Simulation summary

| formula | space group | case | theory | calculated band gap [eV] | measured |
|---|---|---|---|---|---|
| tetragonal NiPd₅ | P4/mmm | - | HSE06 | 0.00 | - |
| monoclinic AgCu₂FrSe₂ | C2/m | (010) plane strained biaxially by -1% | r2SCAN+D3(BJ) | 1.80 | - |
| hexagonal GaSSeTl | P6₃mc | (0001) in-plane biaxial strain of +3.6%, no out-of-plane cell relaxation | HSE06+D3(BJ) | 0.48 | - |
| monoclinic MgO₃Sn | P2₁/m | - | QSGW | 5.76 | MgO3Sn (phase not stated): optical gap 3.38 eV (film, direct allowed, spray-deposited from 1:1 Mg:Sn solution, annealed at 500 C, Tauc plot) |
| NbZr3Ti2N6 | P-3m1 | - | N12 | 0.00 | - |
| triclinic BrCl₂Ga | P1 | - | N12-SX | 4.42 | - |
| sphalerite (SZn) | - | (110) plane strained biaxially by +2% | GLLB-SC | 3.32 | unstrained SZn (cubic, F-43m): band gap 3.8 eV (single crystal) |
| monoclinic LuS₄Ta | C2/c | +1.5% strain along the [001] axis, no transverse cell relaxation | PBEsol | 0.33 | - |
| tetragonal AgCuInTe₄Tl | I-4 | - | BEEF-vdW | 0.00 | - |
| β-O₇Si₂Y₂ | C2/m | (001) plane strained biaxially by +2% | HISS | 7.18 | - |
| tetragonal Co₃Ga₄Ti | P4/mmm | - | LDA | 0.00 | - |
| monoclinic CdNa₂STe | Cm | - | r²SCAN | 1.91 | - |
| orthorhombic CoIrNb₂Si₄Zr₂ | C222 | - | PBEsol | 0.00 | - |
| orthorhombic MgN₂Si | - | uniaxial strain ε = +1.2% along [100] | HSE06 | 5.46 | unstrained MgN2Si (Pna21): band gap 5.6 eV (X-ray emission and absorption) |
| elpasolite AgBr₆Cs₂Sc | - | - | GW (G0W0 from r2SCAN) | 5.24 | - |
| zinc-blende MgSe | - | (110) plane strained biaxially by +3% | LDA | 2.17 | unstrained MgSe (zincblende, F-43m): band gap 4.0 eV |
| trigonal Ba₃CaFeO₉Ru | P3m1 | - | AM05 | 0.00 | - |
| ceria (CeO₂) | Fm-3m | - | LDA | 1.98 | band gap 3.2 eV (approximate value) |
| monoclinic CaO₄W | P2/c | (100) plane strained biaxially by -1.6% | HSE06 | 4.97 | - |
| cubic FeSi | Pm-3m | - | sX-LDA | 0.00 | FeSi (cubic): band gap 0.06 eV (approximate, at or below 100 K; gap disappears on warming) |
| tetragonal Pd₂PtTa | P4/mmm | - | LDA | 0.00 | - |
| tetragonal CoNi₃Sc₆Zn₂ | I4mm | (001) plane strained biaxially by -0.8% | r²SCAN | 0.00 | - |
| monoclinic InK₂LuO₄ | P2/m | - | HSE06 | 4.14 | - |
| Cd2Mg4SOTe4 | C2 | - | M05-2X | 4.04 | - |
| tetragonal GaHf₂Rh | P4/mmm | - | HISS | 0.00 | - |
| tetragonal MgO₄Zn₃ | P-4m2 | - | HSE06 | 2.92 | MgO4Zn3 (alloy, P63mc): band gap 3.83 eV (film, optical absorption) |
| L12 GaPt₃ | - | - | r²SCAN | 0.00 | - |
| Mo2SSe2Te | R3m | -1.2% biaxial strain in the (0001) plane | MS0 | 0.78 | - |
| tetragonal Al₂CoSc | P4/mmm | - | MS-B86bl | 0.00 | - |
| rhombohedral BiRbSe₂ | R-3m | - | DD-PBE0 | 1.62 | - |
| SrAlInSnO6 | R3 | -2% biaxial strain in the (11-20) plane | HSE06 | 4.58 | - |
| rhombohedral Al₃As₃GaSb | R3m | -3.6% strain along the [1-100] axis, no transverse cell relaxation | HSE06 | 0.67 | - |